{"formula": "trigonal Mn₃Nb₆O₁₁", "sg": "P3̄m1", "xc": "r2SCAN", "remark": "not the ground state", "cell length a [Å]": 6.080, "c lattice constant [Å]": 7.628, "measured": "a = 6.08, c = 7.627 Å (single crystal, single-crystal X-ray diffraction)"}
{"formula": "tetragonal PdTa₅", "sg": "P4/mmm", "case": "(110)-oriented surface, slab thickness = 7.0 Å", "xc": "PBEsol", "work function Φ [eV]": 4.68}
{"formula": "InBiTe", "sg": "Pnma", "case": "Sb substituting for Te, 25% Sb", "xc": "LDA", "calculated largest Eg near the Fermi energy [eV]": 0.331, "calculated energy gap between occupied and unoccupied states [eV]": 0.000}
{"formula": "monoclinic LaBS₃", "sg": "P2₁/m", "case": "(100)-oriented surface, slab thickness = 5.0 Å", "xc": "LDA", "calculated direct gap Eg,dir [eV]": 1.748, "measured": "bulk LaBS3 (Pna21): band gap = 3.18 eV"}
{"formula": "tetragonal AlMo₄Nb₅", "sg": "P4/mmm", "xc": "r2SCAN", "E_form [eV per atom]": -0.16}
{"formula": "GaAl2N2As", "sg": "P3m1", "case": "Cd substituting for Al (site 3 of 4), 1 in 16", "xc": "HSE06", "remark": "doubtful: it includes the strain energy of another functional's geometry", "substitutional energy [eV]": 2.00}
{"formula": "rhombohedral Ni₂PtSi₄", "sg": "R3̄m", "case": "(112̄0)-oriented surface, slab thickness = 5.5 Å", "xc": "r2SCAN", "surface energy σ [J m⁻²]": 1.67}
{"formula": "orthorhombic AuYSi", "sg": "Pnma", "case": "neutral interstitial H (Hᵢ), 24-atom supercell, referenced to the pure elements", "xc": "PBEsol", "formation energy E_f [eV]": -0.28}
{"formula": "orthorhombic Pb₂SnTeO₄Br₂", "sg": "Amm2", "xc": "PBEsol", "mean clamped-ion dielectric constant": 6.637, "mean long-wavelength refractive index": 2.576}
{"formula": "tetragonal Rh₇ScCa₂P₃", "sg": "I4̄m2", "case": "neutral Ca vacancy (VCa), 26-atom supercell", "xc": "TASK", "average DOS within approximately ±0.4 eV of the Fermi level [states/eV per atom]": 0.570}
{"formula": "B20 NiSi", "sg": "P213", "case": "Ru substituting for Si, 1 in 16", "xc": "LDA", "remark": "doubtful: it includes the strain energy of another functional's geometry", "substitutional energy [eV]": -0.81}
{"formula": "tetragonal In₄Ag₁₅Au", "sg": "P4/mmm", "xc": "PBEsol", "average DOS within approximately ±0.4 eV of the Fermi level [states/eV per atom]": 0.296}
{"formula": "CaCu3AuAl8", "sg": "C2/m", "xc": "PBEsol", "remark": "doubtful: the cell and its end members may not have kept one structure", "mixing energy relative to CaCu₄Al₈ and CaAu₄Al₈ in the I4/mmm structure [meV per atom]": -7.491}
{"formula": "tetragonal YTe₂", "sg": "P4/nmm", "xc": "HSE06", "average DOS within approximately ±0.2 eV of the Fermi level [states/eV per atom]": 0.143}
{"formula": "Au12Ag3Zn", "sg": "P4/mmm", "case": "neutral Au vacancy (site 1 of 5), 32-atom cell, from the pure elements", "xc": "r2SCAN+SOC", "formation energy E_f [eV]": 0.71}
{"formula": "monoclinic Pt₇Hf", "sg": "C2/m", "case": "neutral interstitial N (Nᵢ), 32-site supercell, μ_Pt at the Pt-rich limit", "xc": "r2SCAN", "formation energy E_f [eV]": 2.93}
{"formula": "hexagonal Nb₃Se₄", "sg": "P6₃/m", "case": "Lu incorporated on the Nb sublattice (LuNb), on 1 of 12 sublattice sites", "xc": "mTASK", "average DOS within approximately ±0.4 eV of the Fermi level [states/eV per atom]": 0.246}
{"formula": "rhombohedral BiKTe₂", "sg": "R3̄m", "case": "(101̄0)-oriented surface, slab thickness = 7.8 Å", "xc": "HISS", "electron affinity χ [eV]": 4.23}
{"formula": "orthorhombic Zn₂Pd₈As", "sg": "Immm", "case": "neutral Zn vacancy (VZn), 33-atom supercell", "xc": "PBEsol", "average DOS within approximately ±0.4 eV of the Fermi level [states/eV per atom]": 0.608}
{"formula": "orthorhombic Ga₄PdPt₃Ba₂", "sg": "C222", "case": "Sn incorporated on the Ga sublattice (SnGa) (site 2 of 3), on 1 of 12 sublattice sites", "xc": "PBEsol", "cell length a [Å]": 6.359, "b-axis lattice constant [Å]": 6.373, "c lattice constant [Å]": 10.22, "⟨dNN⟩ (dopant site, 4-fold coordination) [Å]": 2.684, "ΔV_atom/V_atom [%]": 1.226}
{"formula": "orthorhombic magnesium orthogermanate (Mg₂GeO₄)", "sg": "Pbam", "case": "(010)-oriented surface, slab thickness = 13.5 Å", "xc": "TASK", "valence band maximum below the vacuum level [eV]": 6.48}
{"formula": "tetragonal NiSc₂Mg", "sg": "P4/mmm", "case": "(110)-oriented surface, slab thickness = 9.0 Å", "xc": "PBEsol", "average DOS within approximately ±0.2 eV of the Fermi level [states/eV per atom]": 0.951}
{"formula": "monoclinic MnSn₂Te₄", "sg": "C2/m", "xc": "PBEsol", "average DOS within approximately ±0.2 eV of the Fermi level [states/eV per atom]": 0.415, "spin polarization near the Fermi level [%]": 25.27, "largest atomic spin magnetic moment [Bohr magnetons]": 3.638}
{"formula": "tetragonal SnCu₂Au₂", "sg": "P4/mbm", "xc": "HSE06", "calculated E_gap [eV]": 0.00}